First-principles data

Within v2-sregTM, Cu2SiSe3 (Cm) (Cm order) is found to have a calculated bandgap energy of 0.00 eV.
Within DFT-PBEsol, tetragonal Ni$_{12}$Co$_3$Fe (P4/mmm) is found to have a formation energy per atom of -0.01 eV/atom.
Within DFT-PBEsol, hexagonal AuTi$_4$AsO$_2$ (P$\bar{6}$m2) is found to have a formation energy per atom of -1.59 eV/atom.
Within r2SCAN+rVV10, tetragonal Ag$_5$Y$_2$Si$_2$ (P4/mmm) is found to have a V/N of 19.1 A^3/atom.
tetragonal Mo$_4$W$_5$ (I4/mmm) (+4.5% strain along [110], no Poisson relaxation) was studied in DFT-r2SCAN, where its calculated bandgap energy equals 0.00 eV.
cubic CoCr$_2$Ge (F$\bar{4}$3m) was studied in DFT-r2SCAN (remark: doubtful), where its V/N equals 12.6 A^3/atom.
monoclinic Sn$_2$PtPdS$_6$ (Cm) was studied in rev-vdW-DF2, where its formation energy per atom equals -0.42 eV/atom.
Within DFT-r2SCAN, Ag2Zn3Ga3 (R32) is found to have an incompressibility of 89 GPa.
orthorhombic SiS$_2$ (Ibam) (+2% uniaxial strain parallel to [001]) was studied in HSE06+D3, where its V/N equals 26.5 A^3/atom. As measured, unstrained SiS2 (Ibam) has a volume of 24.96 Å³/atom (diffraction).
Within DFT-HSE06, InVO4 (Cmcm) (at 5 GPa) is found to have a V/N of 12.9 A^3/atom. When InVO4 (Cmcm) at ambient pressure is measured, the volume is 13.53 Å³/atom (diffraction).
Within DFT-HSE06, cubic AlOsRuZr (F$\bar{4}$3m) is found to have a V/N of 15.3 A^3/atom.
ZrCrSb (Pnma) (+1.6% uniaxial strain along [010], other dimensions held) was studied in r2SCAN+rVV10, where its net magnetic moment μ equals 0.00 μ_B/atom.
Within DFT-r2SCAN, Tl2S5 (C2/m) is found to have a formation energy per atom of -0.12 eV/atom.
Within TM, monoclinic InTlLaAsSe$_4$ (P2/m) is found to have a calculated bandgap energy of 0.00 eV.
orthorhombic Ni$_2$Pd$_6$Fe (Fmmm) (+1.2% biaxial strain parallel to (001)) was studied in DFT-PBEsol, where its longest Pd–neighbour distance in the first coordination sphere equals 2.824 Å and its ε$_{zz}$ (z normal to the (001) plane) equals -1.451 %.
Within TPSS, trigonal Zr$_3$Hf$_2$N$_4$ (P$\bar{3}$m1) is found to have a formation energy per atom of -1.67 eV/atom.